Computed values

ZrSnSi2O8 (space group I-4) by SevenNet-0 (machine-learned potential) -> average volume per atom 10 Å^3/atom
CoPt (space group P-3m1) by DFT (LDA) (remark: doubtful: it includes the strain energy of another functional's geometry) -> heat of formation 0.0 eV atom⁻¹; vs experimental value: CoPt (P4/mmm): formation enthalpy = -0.13 eV/atom (thermochemical compilation)
Ti3Co5Al4 intermetallic (space group Pmm2) by PET-OMat-S (machine-learned potential) -> lowest zone-center optical phonon frequency (negative if imaginary) -33.86 1/cm
zirconium aluminum nitride Zr3AlN (space group Cmcm), (010) plane strained biaxially by +1.6%, remaining dimensions unchanged by HSEsol -> electronic DOS in a window of about ±0.2 eV centered on the Fermi energy 0.400 states/eV per atom
NbCu7 intermetallic (space group Fm-3m) by DFT-PBEsol (remark: doubtful) -> magnetic moment 0.2 μ_B/atom
potassium bismuth ruthenium oxide K2BiRuO6 (space group Fm-3m), fixed K2NbRuO6 cell by DFT-r2SCAN -> electronic DOS in a window of about ±0.2 eV centered on the Fermi energy 0.208 states/eV per atom, spin polarization near EF 87.90 %, arithmetic mean of the Voigt and Reuss shear moduli 116.2 GPa, VRH-averaged elastic modulus E 290.8 GPa, C11 451.2 GPa, C12 66.78 GPa
NbAg2 intermetallic (space group Immm), fixed NbPd2 cell by DFT-r2SCAN -> theoretical Eg 0.0 eV
CdZn5SSe5 (space group P3m1), -2.4% strain along the [11-20] axis, no transverse cell relaxation by r²SCAN0 -> theoretical smallest direct gap 3.300 eV
palladium selenide Pd2Se3 (space group R-3m), P = 3 GPa by r²SCAN+rVV10 -> electronic DOS in a window of about ±0.2 eV centered on the Fermi energy 0.505 states/eV per atom
Hf2RhHg3 intermetallic (space group P4mm) by DFT-r2SCAN -> heat of formation -0.2 eV atom⁻¹
BaVS3 (space group Pm-3m), at 2 GPa by DFT (LDA) (remark: doubtful) -> largest on-site spin moment 0.292 μ_B
IrIn2 intermetallic (space group Fm-3m) by DFT-PBEsol -> incompressibility 124 GPa
Fe4Co2PdNi intermetallic (space group P4mm), uniaxial strain ∥ [110]: -2% by MACE-MPA-0 (machine-learned potential) -> energy relative to the unstrained structure 1.307 meV/atom, uniaxial stress (+ tensile, − compressive) -1.543 GPa
LaNiAl intermetallic (space group P-6m2) by DFT-PBEsol -> theoretical Eg 0.0 eV; vs experimental value: LaNiAl (phase not stated): band gap = 0 eV (a metal, no gap)
potassium thallium iodide KTlI2 (space group R-3m), P = 2 GPa by DFT-PBEsol -> theoretical Eg 2.7 eV
zirconium tantalum germanide Zr3TaGe2 (space group P-3m1) by DFT-r2SCAN -> electronic DOS in a window of about ±0.2 eV centered on the Fermi energy 0.524 states/eV per atom
beta-ZrSi (space group Cmcm), uniaxial strain ∥ [100]: +1.5% by r²SCAN-L -> electronic DOS in a window of about ±0.2 eV centered on the Fermi energy 0.273 states/eV per atom, mean magnitude of the group velocity on the Fermi surface 4.636 10⁵ m/s, energy relative to the unstrained structure 1.985 meV/atom, uniaxial stress (+ tensile, − compressive) 2.493 GPa
tantalum silicide TaSi2 (space group Pnma) by LAK -> electronic DOS in a window of about ±0.4 eV centered on the Fermi energy 0.342 states/eV per atom
Cr2B (space group I4/mcm), at 1.5 GPa by DFT-PBEsol -> average volume per atom 9 Å^3/atom; vs experimental value: Cr2B (I4/mcm) at ambient pressure: volume = 9.67 Å³/atom (diffraction)
ScPd6Bi (space group P4/mmm) by HSEsol -> theoretical Eg 0.0 eV
Ga4In4P5As3 (space group Pmm2) by PET-OMat-S (machine-learned potential) -> Debye temperature from elastic wave velocities 305.0 K
Hg3Zn5S7Se (space group P3m1) by DFT (LDA) (remark: doubtful: it includes the strain energy of another functional's geometry) -> heat of formation -0.6 eV atom⁻¹
ordered CuAl0.5Ga0.5S0.5Se1.5 (space group P1) by DFT (LDA) -> average volume per atom 20 Å^3/atom
Mg4SeSTe2 (space group Aem2) by DFT-r2SCAN -> Debye temperature from elastic wave velocities 242.2 K
zirconium titanium aluminum arsenide ZrTi5AlAs2 (space group Amm2) by vdW-DF-C09 -> electronic DOS in a window of about ±0.2 eV centered on the Fermi energy 0.447 states/eV per atom
KB2SbO6 (space group R-3) by DFT-PBEsol -> heat of formation -2.1 eV atom⁻¹
LiIn2Se3I (space group Cm) by DFT-PBEsol -> heat of formation -0.7 eV atom⁻¹
urea phase IV (CH4N2O), P = 1 GPa by HSE06+D3(BJ) -> average volume per atom 8 Å^3/atom
GeI3 (space group R-3), P = 2 GPa by rev-vdW-DF2 -> average volume per atom 36 Å^3/atom
indium sulfide InS (space group P63/mmc), P = 8 GPa by PBEsol+D3(BJ) -> theoretical smallest direct gap 1.106 eV; vs experimental value: InS (β, orthorhombic) at ambient pressure: smallest direct gap = 2.58 eV
ZrNbMn2 intermetallic (space group P4/mmm) by DFT-r2SCAN (remark: doubtful) -> mean magnitude of the group velocity on the Fermi surface 4.058 10⁵ m/s
hexagonal-diamond Ge (space group P63/mmc), (11-20) plane strained biaxially by +4.5%, remaining dimensions unchanged by DFT-r2SCAN -> mean NN distance 2.506 Å, shortest Ge nearest-neighbour distance 2.506 Å, longest Ge bond length in the first coordination shell 2.571 Å